First-principles data

NbMo7 [Im-3m] was studied in DFT-PBEsol, where its bulk elastic modulus equals 268 GPa. 8H-SiC [P6$_{3}$mc] (at 6 GPa) was studied in DFT (r2SCAN), where its average volume per atom equals 10.1 Å³/atom. In experiments on SiC (8-layer polytype, P63mc) at ambient pressure, the volume is 10.34 Å³/atom (diffraction). Within AM05, RuRhPtAl$_{3}$ intermetallic [Amm2] is found to have an electronic density of states near the Fermi level (within about 0.2 eV) of 0.221 states/eV per atom. epsilon-InSe (+0.5% uniaxial strain along [11-20]) was studied in RS-DDH, where its calculated minimum direct band gap equals 1.168 eV. In the lab, unstrained InSe (P-6m2) shows a band gap of 1.31 eV (4 K, near-band-edge photoluminescence peak). Within DFT-PBEsol, InGaAsBi [P3m1] is found to have an elastic constant C$_{44}$ of 18.19 GPa, a ν$_{VRH}$ of 0.298, a longitudinal sound velocity v$_{l}$ (polycrystalline) of 3.454 km s⁻¹, a polycrystalline shear wave velocity of 1.854 km s⁻¹ and a Debye characteristic temperature from elastic data of 198.8 K. Within DFT (r2SCAN), MgO (magnesium oxide) is found to have an average volume per atom of 9.3 Å³/atom. When it is measured, the volume is 9.34 Å³/atom (diffraction). CuAu intermetallic [P$\bar{3}$m1] (on the lattice of PtAu) was studied in DFT-PBEsol, where its ρλ figure of merit for basal-plane transport equals 7.285 10⁻¹⁶ Ω m² and its ρλ along the c-axis equals 16.56 10⁻¹⁶ Ω m². BeZnSi$_{2}$As$_{4}$ [I$\bar{4}$] was studied in PET-MAD-S 1.6 (machine-learned potential), where its elastic constant C$_{44}$ equals 66.32 GPa, its ν$_{VRH}$ equals 0.216, its longitudinal sound velocity v$_{l}$ (polycrystalline) equals 5.678 km s⁻¹, its polycrystalline shear wave velocity equals 3.417 km s⁻¹ and its Debye characteristic temperature from elastic data equals 412.9 K. Sc2IrAg [Fm-3m] was studied in vdW-DF-cx, where its average volume per atom equals 17.6 Å³/atom. Au$_{2}$Ag$_{8}$InSb (gold silver indium antimonide) [C2/m] (at 10 GPa) was studied in DFT (r2SCAN), where its maximum first-shell bond length around gold equals 2.941 Å and its volume change equals -7.707 %. Within DFT (r2SCAN), Ca2Pd2Mg [Immm] is found to have a crystal density of 4.655 g/cm3, a mean NN distance of 2.837 Å, a cell length a of 4.310 Å, a b-axis lattice constant of 5.904 Å, a cell length c of 8.896 Å and an average nearest-neighbor distance at the 4-coordinate Mg site of 2.663 Å. Within DFT (r2SCAN), TaVWSi$_{6}$ (tantalum vanadium tungsten silicide) [Fmm2] is found to have a crystal density of 7.962 g/cm3, a mean NN distance of 2.587 Å, a cell length a of 4.542 Å, a b-axis lattice constant of 7.899 Å, a cell length c of 13.58 Å and an average nearest-neighbor distance at the 10-coordinate V site of 2.611 Å. Within HSE06+D3, Zn2SCl2 [P-3m1] is found to have a cell length a of 3.562 Å, a cell length c of 8.816 Å, a crystal density of 4.006 g/cm3 and a mean NN distance of 2.477 Å. Within DFT (r2SCAN), rocksalt GaN (remark: without LO-TO splitting) is found to have a maximum zone-center phonon frequency (no LO-TO splitting) of 252 1/cm. When GaN (F-43m) is measured, the highest zone-centre phonon is 552 cm⁻¹. ZrInSn intermetallic [Cmcm] was studied in DFT (r2SCAN), where its cell length a equals 4.170 Å, its b-axis lattice constant equals 15.57 Å, its cell length c equals 4.197 Å, its crystal density equals 7.915 g/cm3 and its mean NN distance equals 2.971 Å. Within rVV10, NOCl [P2$_{1}$/c] (at 6 GPa) is found to have a calculated minimum direct band gap of 1.452 eV.